Calculated properties

| Compound | Space group | Case | Functional | Remark | Result | observed |
|---|---|---|---|---|---|---|
| ZrMoN2 | #187 | W-on-Mo substitution, 25% W-doped | r2SCAN | - | density of electronic states g(E) within roughly 0.4 eV on either side of the Fermi level 0.385 states/eV per atom | - |
| SiGe2C | P-4m2 | In substituting for Si, 1 in 8 | PBEsol | - | density of electronic states g(E) within roughly 0.4 eV on either side of the Fermi level 0.194 states/eV per atom | - |
| TiTaMo2Si8 | #21 | - | r2SCAN | - | density of electronic states g(E) within roughly 0.4 eV on either side of the Fermi level 0.339 states/eV per atom | - |
| HfTiN | #65 | neutral N vacancy defect (next to 4 Hf and 2 Ti), calculated in a cell of 24 atoms | WC | - | density of electronic states g(E) within roughly 0.4 eV on either side of the Fermi level 0.571 states/eV per atom | - |
| Cu4SnN4 | #215 | C-on-N substitution, 1-in-16 replacement | LDA | - | density of electronic states g(E) within roughly 0.4 eV on either side of the Fermi level 0.681 states/eV per atom | - |
| pyrite-type palladium diselenide | - | P-on-Se substitution, 1-in-16 replacement | PW91 | - | density of electronic states g(E) within roughly 0.4 eV on either side of the Fermi level 0.547 states/eV per atom | - |
| MgHf2N3I | #123 | - | PBEsol | - | density of electronic states g(E) within roughly 0.4 eV on either side of the Fermi level 0.187 states/eV per atom | - |
| TiTaAg3Al3 | Pmm2 | - | r2SCAN | - | density of electronic states g(E) within roughly 0.4 eV on either side of the Fermi level 0.678 states/eV per atom | - |
| titanium | #65 | substitutional Hf atom (14-fold site), 8.33% Hf doping, +3% biaxial strain in the (10-10) plane | PBE | - | density of electronic states g(E) within roughly 0.4 eV on either side of the Fermi level 1.191 states/eV per atom | - |
| rock-salt YSe | Fm-3m | - | PBEsol | - | density of electronic states g(E) within roughly 0.4 eV on either side of the Fermi level 0.458 states/eV per atom | - |
| Hf3ZrCN3 | #107 | neutral Hf vacancy defect (next to 2 C and 4 N), calculated in a cell of 32 atoms | PBE | - | density of electronic states g(E) within roughly 0.4 eV on either side of the Fermi level 0.221 states/eV per atom | - |
| face-centered cubic magnesium | - | substitutional Ga atom, 1-in-27 replacement | PBEsol | - | density of electronic states g(E) within roughly 0.4 eV on either side of the Fermi level 0.445 states/eV per atom | - |
| Na | P63/mmc | - | LDA | - | density of electronic states g(E) within roughly 0.4 eV on either side of the Fermi level 0.450 states/eV per atom; Drude plasma energy ħω_p averaged over directions 6.205 eV; ωp (basal plane) 6.181 eV; unscreened plasma frequency along c 6.251 eV; directionally averaged resistivity–mean free path product 13.91 10⁻¹⁶ Ω m²; bulk resistivity × MFP, basal plane 13.94 10⁻¹⁶ Ω m² | Na (Im-3m): plasma energy = 5.7 eV (Drude fit to optical data), plasma energy = 5.91 eV (from optical plasma edge, core polarisation neglected) |
| TaNbSe2Te2 | #187 | In-on-Nb substitution, 25% In-doped | PBE+D3(BJ) | - | density of electronic states g(E) within roughly 0.4 eV on either side of the Fermi level 0.693 states/eV per atom | - |
| PtTe | R-3m | neutral Te vacancy, 28-atom cell | rev-vdW-DF2 | - | density of electronic states g(E) within roughly 0.4 eV on either side of the Fermi level 0.501 states/eV per atom | - |
| Ni4AuCuSn2 | #166 | Co-on-Ni substitution (next to 3 Au, 1 Cu, 6 Ni and 4 Sn), 6.25% Co-doped | LDA | - | density of electronic states g(E) within roughly 0.4 eV on either side of the Fermi level 0.606 states/eV per atom | - |
| zirconium tribromide | #193 | neutral interstitial B atom, calculated in a cell of 24 atoms | r2SCAN | - | density of electronic states g(E) within roughly 0.4 eV on either side of the Fermi level 0.192 states/eV per atom | - |
| HfTiTa4Nb2C8 | P-1 | - | r2SCAN | - | density of electronic states g(E) within roughly 0.4 eV on either side of the Fermi level 0.304 states/eV per atom; excess enthalpy over a mechanical mixture of C2/m TiTa2NbC4 and C2/m HfTa2NbC4 3.466 meV/atom | - |
| InFe3O6 | #146 | - | PBEsol | - | density of electronic states g(E) within roughly 0.4 eV on either side of the Fermi level 0.662 states/eV per atom; electron spin polarization in an energy window around EF -69.80 %; largest local spin magnetic moment μ_spin 3.467 Bohr magnetons | - |
| TaNb2N3 | #187 | neutral Ta vacancy defect, calculated in a cell of 24 atoms | PBEsol | - | density of electronic states g(E) within roughly 0.4 eV on either side of the Fermi level 0.284 states/eV per atom | - |
| TaAsO | #14 | - | r2SCAN | - | density of electronic states g(E) within roughly 0.4 eV on either side of the Fermi level 0.339 states/eV per atom | - |
| WMo6C7 | #187 | - | LDA | - | density of electronic states g(E) within roughly 0.4 eV on either side of the Fermi level 0.221 states/eV per atom | - |
| rock-salt indium nitride | - | neutral N self-interstitial, calculated in a cell of 32 atoms | PBEsol | doubtful | density of electronic states g(E) within roughly 0.4 eV on either side of the Fermi level 0.133 states/eV per atom | - |
| Ga3Te4 | #227 | - | SCAN | - | density of electronic states g(E) within roughly 0.4 eV on either side of the Fermi level 0.288 states/eV per atom | - |